Computed values

When IrSnTe4 in P2/m, no. 10 is calculated with rVV10, the formation enthalpy is -0.19 eV atom⁻¹. When Ti4N3 in I4/mmm, no. 139 is calculated with SevenNet-0 (machine-learned potential), the volume per atom is 10.9 A^3/atom. We ran HSE06 on K3TeO3F3 in R3 (+3% biaxial strain in the (0001) plane) and found that its strain perpendicular to the (0001) plane is -3.297 %. When CsIF in I4/mmm is calculated with PBEsol, the elastic Debye temperature θ_D is 126.5 K. We ran PBEsol+DMFT on CuPbMg2O4 in Pmm2 (on the lattice of CdPbMg2O4) and found that its calculated band-gap energy is 2.90 eV. When ZrTiVN3 in P3m1, no. 156 is calculated with SCAN+rVV10, the calculated band-gap energy is 0.00 eV. We ran LDA on InSnBi in I4mm, no. 107 and found that its density of states within about 0.2 eV of the Fermi energy is 0.549 states/eV per atom and its mean Fermi velocity ⟨v_F⟩ is 10.08 10⁵ m/s. When InAlWO6 in P-31c, no. 163 (-1.2% biaxial strain in the (11-20) plane) is calculated with HSE06, the calculated smallest direct gap is 4.286 eV. When C26H26Br2N2O3 in P-1 is calculated with rVV10, the mass density is 1.583 g/cm^3, the average distance from each atom to its closest neighbor is 1.192 angstrom, the unit-cell edge length a is 8.445 angstrom, the b-axis length is 12.78 angstrom, the c-axis lattice parameter is 12.88 angstrom and the mean distance between the oxygen site and the 2 closest atoms is 1.385 angstrom. We ran r²SCAN on In4AlP4Sb in Imm2, no. 44 (at 2 GPa) and found that its calculated smallest direct gap is 0.831 eV. When Al2TeO6 in P-31m is calculated with SCAN, the calculated band-gap energy is 2.37 eV. We ran LDA on CoVO4 in Cmmm, no. 65 and found that its calculated band-gap energy is 0.00 eV. In experiments on unstrained TiSe2 (P-3m1), the volume is 21.80 Å³/atom (diffraction). We ran rev-vdW-DF2 on 1T-TiSe2 (+1.5% uniaxial strain along [11-20]) and found that its volume per atom is 21.6 A^3/atom. When Li2TaBiO6 in R3, no. 146 is calculated with PBEsol, the incompressibility is 119 GPa. When HfTiSe2Te2 in Cm, no. 8 is calculated with vdW-DF-cx, the density of states within about 0.2 eV of the Fermi energy is 0.276 states/eV per atom. In experiments on GaP (F-43m), the electron mass is 0.25 m_e (n-type, cyclotron mass, B along [100], pulsed-field cyclotron resonance). When hexagonal GaP (+4.5% shear strain between [1-100] and [0001]) is calculated with r²SCAN, the effective mass of electrons is 0.30 mₑ. We ran PET-OMat-S (machine-learned potential) on Ti2Te in C2/m, no. 12 and found that its formation enthalpy is -0.50 eV atom⁻¹. When Mn2CrGeS6 in R3, no. 146 (+4.5% uniaxial strain along [0001]) is calculated with PBEsol, the unit-cell edge length a is 5.801 angstrom, the c-axis lattice parameter is 16.38 angstrom, the mass density is 4.454 g/cm^3, the average distance from each atom to its closest neighbor is 2.284 angstrom, the minimum first-shell distance around Ge is 2.402 angstrom and the longest Ge–neighbour distance in the first coordination sphere is 2.482 angstrom. When Sc4Au3Cu in P4/mmm, no. 123 (+0.75% biaxial strain in the (001) plane) is calculated with r²SCAN, the unit-cell edge length a is 3.375 angstrom, the c-axis lattice parameter is 13.33 angstrom, the mass density is 9.125 g/cm^3, the average distance from each atom to its closest neighbor is 2.901 angstrom, the minimum first-shell distance around Cu is 2.855 angstrom and the longest Cu–neighbour distance in the first coordination sphere is 2.855 angstrom. We ran r²SCAN on Be2Hg6S5Se3 in P3m1, no. 156 and found that its formation enthalpy is -0.33 eV atom⁻¹. When Al3B3N3P2As in P1, no. 1 is calculated with PET-OMat-S (machine-learned potential) (remark: without LO-TO splitting), the top zone-centre optical mode is 1020 1/cm. Experimentally, unstrained IrSi (Pnma) has a volume of 13.99 Å³/atom (diffraction). We ran PET-OMat-S (machine-learned potential) on MnP-type IrSi in Pnma (+1% biaxial strain in the (001) plane) and found that its volume per atom is 14.7 A^3/atom. We ran rVV10 on C7H7NO3S in P-1, no. 2 (at 4 GPa) and found that its softest optical mode frequency at q = 0 (negative if unstable) is 65.48 1/cm. We ran PBEsol on Cu2SrCaMg2Si2N6 in C2, no. 5 and found that its volume per atom is 12.0 A^3/atom. When Ni7Ga in I4/mmm, no. 139 (on the lattice of Fe7Ga) is calculated with PBEsol, the net magnetization is 0.28 Bohr magnetons per atom. We ran MACE-MPA-0 (machine-learned potential) on U3Ru2NiAl3 in P-62m (remark: without LO-TO splitting) and found that its top zone-centre optical mode is 337 1/cm. When FeNi9Zn2 in P4/mmm, no. 123 is calculated with r²SCAN, the density of states within about 0.4 eV of the Fermi energy is 0.749 states/eV per atom, the spin polarisation in the vicinity of the Fermi level is -51.70 % and the maximum spin magnetic moment on a single atom is 3.122 μ_B. We ran rVV10 on CBrN in R3m and found that its C13 is 2.16 GPa, its C33 is 104.2 GPa, its C44 is 2.53 GPa and its Poisson's ratio (Voigt–Reuss–Hill average) is 0.287. We ran HSE06+D3(BJ) on C2CuN2Se2 in P21/c, no. 14 (on the lattice of C2HgN2Se2) and found that its maximum spin magnetic moment on a single atom is 0.355 μ_B. We ran r²SCAN on WTi2IrO8 in Cmm2, no. 35 (at 5 GPa) and found that its density of states within about 0.4 eV of the Fermi energy is 0.214 states/eV per atom. We ran PBEsol on Sc2Fe3Ir in R-3m, no. 166 (spins 120° order) and found that its average distance from each atom to its closest neighbor is 2.580 angstrom. We ran PBEsol on CaRuO4 in I41/amd, no. 141 (-3% biaxial strain in the (001) plane, other dimensions held) and found that its calculated band-gap energy is 0.47 eV.